Simulation summary

PBEsol predicts that PtPd4 [Fmmm] has an atomic volume of 14.6 Å³/atom.

Stillinger-Weber (force field) gives 15R-zinc sulfide [R3m] an atomic volume of 19.7 Å³/atom. When it is measured, the volume is 19.85 Å³/atom (15-layer polytype, diffraction).

HSE06 gives Pb3MgO4 [P-43m] a formation energy from the elements of -1.14 eV atom⁻¹.

OFR2 gives Nb3TaCN [Imm2] an electronic density of states near the Fermi level (within about 0.2 eV) of 0.777 states/eV per atom.

HSE06+D3(BJ) predicts that Al2AgCuC2O2Cl8 [P1] has a calculated smallest direct gap of 5.469 eV.

PBEsol predicts that Ca5SrSb3At3 [Cm] (at a pressure of 6 GPa) has a softest optical mode frequency at q = 0 (negative if unstable) of 46.19 cm-1.

WC gives diamond cubic tin (+3% biaxial strain parallel to (001)) an electronic density of states near the Fermi level (within about 0.2 eV) of 0.110 states/eV per atom.

HISS predicts that MnTiTe4 [P-3m1] has a calculated E_gap of 0.00 eV.

HSE06 gives Au2Ba4AsP [P2/m] an atomic volume of 38.3 Å³/atom.

PET-OMAD-S (machine-learned potential) gives CaLaAsTe [R3m] a Hill shear modulus of 23.35 GPa, a Young's modulus (Voigt–Reuss–Hill average) of 59.21 GPa, an elastic stiffness constant C11 of 72.18 GPa, an elastic stiffness constant C12 of 22.66 GPa, an elastic stiffness constant C13 of 32.67 GPa and an elastic stiffness constant C33 of 62.61 GPa.

r2SCAN gives InIr7 [Fm-3m] a calculated density of 20.57 g/cm³, an average nearest-neighbor distance ⟨dNN⟩ of 2.752 Å, a lattice parameter a of 7.783 Å and a ⟨dNN⟩ (Ir site, 12-fold coordination) of 2.752 Å.

PBEsol predicts that SnGe5Si2 [Cmm2] (remark: without LO-TO splitting) has a highest Γ-point phonon frequency of 374 cm-1.

HISS predicts that SbCl2Br [P1] has a calculated E_gap of 3.20 eV.

GFN1-xTB (tight binding) gives Al3PAs2 [I-4m2] a Hill shear modulus of 31.25 GPa, a Young's modulus (Voigt–Reuss–Hill average) of 81.33 GPa, an elastic stiffness constant C11 of 118.0 GPa, an elastic stiffness constant C12 of 32.13 GPa, an elastic stiffness constant C13 of 54.63 GPa and an elastic stiffness constant C33 of 95.26 GPa.

PET-MAD-S 1.6 (machine-learned potential) predicts that InAl2P3 [P3m1] (-0.5% biaxial strain in the (0001) plane) has an E(ε) − E(0) of 0.585 meV/atom and a mean biaxial stress (tension positive) of -0.834 GPa.

LDA gives BaSrAuBi [F-43m] an atomic volume of 31.3 Å³/atom.

r2SCAN predicts that B2 strontium oxide has a relative energy (rocksalt phase = 0) of 384.3 meV/atom.

HSE03 predicts that beta-cobalt aluminide ((111) plane strained biaxially by +3%, remaining dimensions unchanged) has a calculated E_gap of 0.00 eV. As measured, unstrained CoAl (Pm-3m) has a band gap of 0 eV (metallic, no gap).

HISS+SOC gives PbZnSr2Te4 [P2/m] a calculated smallest direct gap of 1.468 eV.

PBEsol predicts that InB4NAs4 [R3m] (-2.4% biaxial strain parallel to (10-10)) has an atomic volume of 13.5 Å³/atom.

r2SCAN predicts that Sn4SSeTe2 [R3m] (remark: without LO-TO splitting) has a highest Γ-point phonon frequency of 194 cm-1.

mTASK gives gallium (Ga) [Cmcm] (at a pressure of 9 GPa) an electronic density of states near the Fermi level (within about 0.2 eV) of 0.266 states/eV per atom and an average vF of 16.47 10⁵ m/s.

rigid-ion Morse (force field) gives rock-salt barium oxide [Fm-3m] (+1% biaxial strain parallel to (001)) an atomic volume of 21.2 Å³/atom.

r2SCAN+D3(BJ) gives tellurium dioxide (TeO2) [C2/c] (remark: without LO-TO splitting) a highest Γ-point phonon frequency of 704 cm-1. As measured, TeO2 (P43212) has a highest zone-centre phonon of 786 cm⁻¹ (single crystal, 85 K, Raman scattering).